First-principles data

With PBEsol, we obtain for monoclinic CdMnS2 [Cm] (under uniaxial strain of -2.4% in the [010] direction) a volume of 22.2 Å³/atom.
With r2SCAN, we obtain for hexagonal SiC [P63mc] a volume of 10.3 Å³/atom. Measurements on SiC (R3m) find a volume of 10.33 Å³/atom (diffraction).